Simulation summary

| Formula | Space group | Case | Method | Remark | Result | experimental value |
|---|---|---|---|---|---|---|
| Ta$_5$Sc | Cmmm, orthorhombic | at the lattice parameters of ScMo$_5$ | r2SCAN | - | N(E) within ~0.2 eV of E$_F$ 1.318 states/eV per atom; intraband plasma frequency ω$_p$ (isotropic average) 6.420 eV; direction-averaged resistivity scaling figure of merit (ρ$_{0λ}$) 5.765 10⁻¹⁶ Ω m² | - |
| TiAuAl | P-62m | - | HSE06 | - | N(E) within ~0.2 eV of E$_F$ 0.402 states/eV per atom | - |
| Mo4Cu | I4/m | - | PBEsol | - | ρλ figure of merit for c-axis transport 7.197 10⁻¹⁶ Ω m²; Poisson's ratio (Voigt–Reuss–Hill average) 0.374; polycrystalline longitudinal elastic wave velocity v$_l$ 5.774 km/s; isotropic aggregate V$_S$ 2.589 km/s; Debye temperature from elastic wave velocities 354.9 K | - |
| Sn$_2$As$_2$Te$_5$ | Cm, monoclinic | at the lattice parameters of Sn$_2$Sb$_2$Te$_5$ | PBEsol | without LO-TO splitting | highest Γ-point phonon frequency 161 cm-1 | - |
| L12 SnNi$_3$ | Pm$\bar{3}$m, cubic | under biaxial strain of +3% in the (001) plane | vdW-DF-cx | - | computed E$_{gap}$ 0.00 eV | unstrained SnNi3 (P63/mmc): band gap = 0 eV (a metal, no gap) |
| inverse spinel magnesium gallium oxide | Imma, orthorhombic | - | r2SCAN | without LO-TO splitting | highest Γ-point phonon frequency 734 cm-1 | MgGa2O4 (alloy, Fd-3m): highest zone-centre phonon = 744 cm⁻¹ (Raman) |
| stannous selenide | P6$_3$mc, hexagonal | - | LDA | - | volume per atom 26.8 Å³ per atom | SnSe (Fm-3m): volume = 27.27 Å³/atom (diffraction) |
| Ga$_6$As$_5$Sb | Pmm2, orthorhombic | - | PBEsol | - | lowest ω$_{opt}$(Γ) (< 0 if imaginary) 49.00 cm-1; average lattice thermal conductivity at 300 K 20.39 W/m-K; orientation-averaged phonon thermal conductivity at 300 K for isotopically pure material 20.69 W/m-K | - |
| V2Co3 | I4/mmm | at 8 GPa | r2SCAN | - | N(E) within ~0.2 eV of E$_F$ 0.789 states/eV per atom; spin polarization near the Fermi level -11.36 %; maximum local spin moment 1.604 μ_B | - |
| LaBaS$_2$F | P4/nmm, tetragonal | - | PBEsol | - | computed E$_{gap}$ 0.35 eV | - |
| NiYC$_2$ | Amm2, orthorhombic | - | HSE06 | - | formation energy -0.44 eV/atom | - |
| Al$_8$AuPt$_3$ | Pm$\bar{3}$m, cubic | - | r2SCAN | - | lattice parameter a 5.933 Å; mass density 7.936 g cm⁻³; mean NN distance 2.559 Å | - |
| Se$_2$S | C2, monoclinic | +1% (010) biaxial strain, out-of-plane dimension fixed | r²SCAN+rVV10 | doubtful: it relaxed to a cell whose proportions differ from the given one's by over 8% | strain energy 1.252 meV/atom; average in-plane stress (tensile positive) 0.747 GPa | - |
| calcium titanate-type magnesium aluminium oxide | - | - | HSE06 | - | computed smallest direct gap 7.125 eV | - |
| In$_5$PSb$_4$ | R3m, rhombohedral | - | rMS-RPBEl | - | N(E) within ~0.2 eV of E$_F$ 0.044 states/eV per atom | - |
| SrBaNa$_2$As$_2$ | P$\bar{4}$m2, tetragonal | - | N12 | - | formation energy -0.62 eV/atom | - |